Simulation summary

formula & space group & functional & volume [Å³ per atom] & experiment \\
\hline
monoclinic KSbSe₂ & P2/c & PBE & 35 & KSbSe2 (P-1): volume = 30.48 Å³/atom (diffraction) \\